DFT-PBE run on LaRbO2 [R-3m] finished: a-axis length = 3.756 Å, cell parameter along the c axis = 19.80 Å, volumetric mass density = 5.280 g/cc, ⟨d_NN⟩ = 2.612 Å, minimum distance between any two atoms = 2.474 Å; vs measured: a = 3.739, c = 19.64 Å (diffraction)
HSE06@PBE run on Zn2CaAs2(11-20) surface [P-3m1], 8.4 Å thick film finished: calculated band gap = 1.54 eV